Rb2CrO4 (space group Pnma) was studied in DFT (r2SCAN), where its V/N equals 18.5 Å³ per atom. Measurements on it find a volume of 18.45 Å³/atom (293 K, diffraction).